Calculated properties

## trigonal W3NbS5Se3 (P3m1)
DFT (r2SCAN) results
density of states within about 0.4 eV of the Fermi level: 0.232 states/eV per atom

## hexagonal Mg2CrB6 (P6/mmm)
DFT (PBEsol) results
net magnetic moment: 0.14 μB/atom

## cubic PtMn3 (Pm-3m)
r²SCAN+rVV10 results
remark: not the ground state; doubtful
mean Fermi velocity: 3.236 10⁵ m/s

## trigonal PbZrNBi (P3m1)
DFT (PBE) results
volume: 25.2 Å³/atom

## cubic AgGaSi (F-43m)
DFT (PBE) results
volume: 19.1 Å³/atom

## Ga2InN3 (Immm)
SevenNet-0+D3(BJ) (machine-learned potential) results
lowest optical phonon at the zone centre (negative if imaginary): -228.9 cm⁻¹

## hexagonal ordered Si0.5Ge0.5O2 (P63mc)
DFT (PBEsol) results
remark: doubtful
lattice constant a: 5.475 Å
lattice constant c: 8.935 Å
mean distance from the Ge site to its 4 nearest neighbours: 1.733 Å

## cubic LuYOsMg (F-43m)
PET-MAD-S 1.6 (machine-learned potential) results
longitudinal speed of sound in a polycrystal: 3.627 km/s
transverse speed of sound in a polycrystal: 1.765 km/s
elastic Debye temperature: 212.9 K

## rhombohedral ordered Sc0.5Ga0.5N (R-3m), on the lattice of ScInN2
GLLB-SC results
calculated band gap: 2.66 eV

## monoclinic LaLuF6 (P2/m)
DFT (PBE) results
hole mass (harmonic mean over directions): 3.760 m_e

## trigonal MoNbN (P3m1)
PET-OMat-S (machine-learned potential) results
remark: without LO-TO splitting
highest zone-center phonon frequency: 487 cm-1

## tetragonal TaVSe5 (I4mm)
DFT (PBE) results
volume: 37.6 Å³/atom

## rhombohedral Pb2HgGa2O6 (R-3m)
DFT (r2SCAN) results
remark: doubtful: it includes the strain energy of another functional's geometry
formation energy: -1.17 eV/atom

## monoclinic InSe
PBE+D3(BJ) results
lowest optical phonon at the zone centre (negative if imaginary): 51.59 cm⁻¹

## trigonal WSnSe4 (P3m1)
DFT (LDA) results
volume: 22.1 Å³/atom

## hexagonal CrSi2, -2.25% biaxial strain in the (0001) plane
DFT (LDA) results
volume: 10.9 Å³/atom
measured: unstrained CrSi2 (P6422): volume = 12.02 Å³/atom (diffraction)

## CdTe
PET-OMAD-S (machine-learned potential) results
longitudinal speed of sound in a polycrystal: 3.170 km/s
transverse speed of sound in a polycrystal: 1.514 km/s
elastic Debye temperature: 156.0 K
measured: longitudinal speed of sound = 3.35 km/s (zincblende), transverse speed of sound = 1.7 km/s (zincblende, 300 K), Debye temperature = 160 K (calorimetric, limit T to 0 K)

## HfTiSi2O8 (Immm)
DFT (PBEsol) results
hole mass (harmonic mean over directions): 1.786 m_e

## rhombohedral ordered Mg0.5Zn0.5Lu2Pd (R-3m)
MACE-MPA-0 (machine-learned potential) results
remark: without LO-TO splitting
highest zone-center phonon frequency: 211 cm-1

## Ni3SO6 (R3)
r²SCAN+rVV10 results
remark: not the ground state
largest spin moment on one atom: 1.635 μB

## tetragonal ZnSn3O4 (I4mm)
PBE+D3(BJ) results
formation energy: -1.27 eV/atom

## monoclinic V3MnP3 (C2/m)
DFT (PBE) results
formation energy: -0.76 eV/atom

## tetragonal Ga2AlAs2P (I-4m2)
PBEsol+D3(BJ) results
remark: doubtful
mean electron effective mass: 0.37 m_e

## cubic BaCaLaAsO6 (F-43m)
DFT (PBE) results
calculated band gap: 3.50 eV

## MoReS2Se2, free-standing 2D crystal, +0.8% biaxial strain in its plane
DFT (PBE) results
mean distance to the nearest neighbour: 2.439 Å
height between the outermost atoms: 3.443 Å
shortest distance from Mo to its first shell of neighbours: 2.406 Å
longest distance from Mo to its first shell of neighbours: 2.603 Å

## trigonal ordered CdS0.5Te0.5 (P3m1)
PBE+D4 results
lowest optical phonon at the zone centre (negative if imaginary): 26.13 cm⁻¹

## trigonal BeCdHgSe3 (P3m1)
DFT (PBEsol) results
remark: doubtful: the gap is so narrow that the bands may be inverted
mean electron effective mass: 0.04 m_e

## tetragonal ordered Ba0.5Sr0.5TiO3 (P4/mmm), +0.75% biaxial strain in the (001) plane
rigid-ion Morse (force field) results
volume: 12.5 Å³/atom

## MnZnO2 (P3m1)
MACE-MPA-0 (machine-learned potential) results
remark: not the ground state
elastic constant C44: 24.13 GPa
Poisson's ratio (Hill average): 0.381
longitudinal speed of sound in a polycrystal: 5.540 km/s
transverse speed of sound in a polycrystal: 2.426 km/s
elastic Debye temperature: 344.8 K

## rhombohedral ordered CdSe0.2Te0.8 (R3m), -3.6% biaxial strain in the (0001) plane
PET-OMat-S (machine-learned potential) results
volume: 33.5 Å³/atom

## CsWN2F (P4/mmm)
PET-MAD-S 1.6 (machine-learned potential) results
remark: without LO-TO splitting
highest zone-center phonon frequency: 490 cm-1

## orthorhombic ordered Ta0.6Nb0.4N (Amm2)
DFT (LDA) results
volume: 10.5 Å³/atom